First-principles data

PdSeS (space group #29), +3% uniaxial strain along [010]
functional: rev-vdW-DF2
remark: doubtful
unit-cell parameter b: 7.606 Å

NbTaO5 (space group #26), +2.4% biaxial strain in the (010) plane
functional: DFT (PBEsol)
remark: doubtful
unit-cell parameter b: 5.692 Å
lattice strain Δd/d0 of the (010) planes: 0.146 %

CuSbF4 (space group #65), at 4 GPa
functional: DFT (PBEsol)
remark: doubtful
unit-cell parameter b: 6.733 Å
c-axis length: 3.650 Å
minimum distance from Cu to its nearest neighbors: 2.017 Å
longest Cu–X distance (X = first-shell neighbor): 2.231 Å

Ga (space group Cmce), +2% uniaxial strain along [010]
functional: DFT (PBEsol)
remark: doubtful
unit-cell parameter b: 7.785 Å
measured: Ga (Cmce): a = 4.523, b = 7.661, c = 4.524 Å (diffraction, on the paper's own axes)

alpha-BiB3O6 (space group #5), -1.6% uniaxial strain along [001]
functional: DFT (PBEsol)
remark: doubtful
unit-cell parameter b: 5.175 Å
measured: BiB3O6 (monoclinic, C2): a = 7.116, b = 4.993, c = 6.508 Å (crystal structure from earlier work, on the paper's own axes)

Sn2GeCdO4, 2D sheet
functional: DFT (PBEsol)
remark: doubtful
unit-cell parameter b: 6.923 Å

Na3SbAs2I2 (space group #42)
functional: DFT (PBEsol)
remark: doubtful
unit-cell parameter b: 12.87 Å

epsilon-Bi2O3, +1% biaxial strain in the (100) plane
functional: DFT (PBEsol)
unit-cell parameter b: 12.76 Å
c-axis length: 5.651 Å
mass density: 8.793 g/cm³
average nearest-neighbour interatomic distance: 2.130 Å
minimum distance from Bi to its nearest neighbors: 2.111 Å
longest Bi–X distance (X = first-shell neighbor): 2.551 Å
measured: Bi2O3 (Pccn): a = 4.955, b = 12.73, c = 5.585 Å (293 K, diffraction, on the paper's own axes); unstrained Bi2O3 (α (bismite), P21/c): density 9.371 g/cm³ (298 K, X-ray density)

TiNbS4 (space group #31)
functional: DFT (r2SCAN)
remark: doubtful: the cells may differ in a second way, such as a distortion that only some of them made, so their differences needn't come from the stated change
unit-cell parameter b: 11.19 Å
c-axis length: 6.155 Å